First-principles data

HSE06 run on CuRh2Ti3 (Cmmm) finished: theoretical band gap = 0.00 eV
DD-RSH-CAM run on Cl3H4NPb (R3), +1.12% [1-100]/[0001] shear strain finished: theoretical band gap = 4.51 eV
HSE06 run on As4BrKO6 (P6/mmm), same cell size and shape as KAs4O6Cl finished: theoretical band gap = 4.24 eV
WC run on LiZrPdIn (F-43m) finished: theoretical band gap = 0.64 eV
r²SCAN+rVV10 run on Hf3ZrSe8 (P-3m1), at 1 GPa finished: theoretical band gap = 0.52 eV
HSE06 run on ordered ZnS0.5Te0.5 (R3m), +1.8% [0001]/[1-100] shear strain finished: theoretical band gap = 1.24 eV; vs experiment: unstrained ZnS0.5Te0.5 (alloy): band gap 2.36 eV
HSEsol run on Al4N3P (Pmm2) finished: theoretical band gap = 0.00 eV
HISS run on Pt3W (Pm-3m), same cell size and shape as WNi3 finished: theoretical band gap = 0.00 eV
DSH run on ordered CsMg0.5Cd0.5P (P-4m2) finished: theoretical band gap = 1.93 eV
HSE06 run on tetragonal lead(II) titanate (P4mm), +0.75% uniaxial deformation along [110] finished: theoretical band gap = 2.96 eV
LDA run on Cd2GaLiS4 (I-42m), +3% biaxial strain parallel to (001) finished: theoretical band gap = 1.90 eV
HSE06 run on MgYCo4 (F-43m) finished: theoretical band gap = 0.00 eV
LDA run on BiSb3Se6 (Pm) (remark: doubtful: the k-points may have missed a band edge, or a crossing of bands) finished: theoretical band gap = 0.29 eV
HISS run on ordered Sn0.25Ge0.125Si0.625 (Pmm2) finished: theoretical band gap = 0.80 eV
HSE03 run on HfSnGe2O8 (Cm) finished: theoretical band gap = 4.05 eV
HSE06 run on Ni2GeO6 (C2/m), on the lattice of Pd2GeO6 finished: theoretical band gap = 1.97 eV
AM05 run on HfN2Zn (I4_1/amd) finished: theoretical band gap = 0.97 eV
DD-RSH-CAM run on gallium sesquiselenide (Ga2Se3) (I4_1md), +2.4% biaxial strain parallel to (001), zero out-of-plane strain finished: theoretical band gap = 3.24 eV; vs experiment: unstrained Ga2Se3 (phase not stated): band gap 2.0 eV
r²SCAN run on ordered Cd0.2Zn0.8S (R3m), +1.8% [0001]/[11-20] shear strain finished: theoretical band gap = 2.11 eV; vs experiment: Cd0.2Zn0.8S (alloy, F-43m): band gap 3.25 eV (film, 190 nm, optical absorption)
DD-PBE0+SOC run on thallous arsenate (Tl3AsO4) (P6_3) finished: theoretical band gap = 3.83 eV
HSE12s run on Mo5W (C2/m) finished: theoretical band gap = 0.00 eV
SCAN run on LHO (La2Hf2O7) (C2/m) finished: theoretical band gap = 4.52 eV; vs experiment: La2Hf2O7 (amorphous): optical gap 5.45 eV (film, indirect, annealed at 900 C, transmittance Tauc plot)
vdW-DF3-opt1 run on ordered Ca3Si0.5Ge0.5O (Imm2), P = 2 GPa finished: theoretical band gap = 0.00 eV; vs experiment: Ca3Si0.5Ge0.5O (alloy, Pnma) at ambient pressure: band gap 0.84 eV (diffuse reflectance)
TASK run on CsCuMgSe2 (Cmme) finished: theoretical band gap = 3.19 eV
HISS+SOC run on YScCuAg (P4mm) finished: theoretical band gap = 0.00 eV
BLYP run on ZnGa6SiN8 (P-42m) finished: theoretical band gap = 2.00 eV
MN12-SX run on ordered Ge0.5Si0.5O2 (Cmmm), +1.6% biaxial strain parallel to (010), zero out-of-plane strain finished: theoretical band gap = 4.75 eV
SOGGA run on AgAlCsF6 (C2), same cell size and shape as RbAgAlF6 finished: theoretical band gap = 0.00 eV
M06-SX run on ordered PbS0.5Se0.25Te0.25 (I-42m) finished: theoretical band gap = 0.60 eV
HSE06 run on zinc-blende beryllium monosulfide (F-43m) finished: theoretical band gap = 4.10 eV; vs experiment: band gap 5.5 eV
HSE06+D3(BJ) run on 4H-gallium monoselenide, +2% uniaxial deformation along [1-100] finished: theoretical band gap = 1.66 eV; vs experiment: GaSe (P63mc): band gap 2.3 eV (film, 3 layers, 77 K, scanning tunnelling spectroscopy)
HISS run on TaRuCoMg (F-43m), on the lattice of TaRuCoZn finished: theoretical band gap = 0.00 eV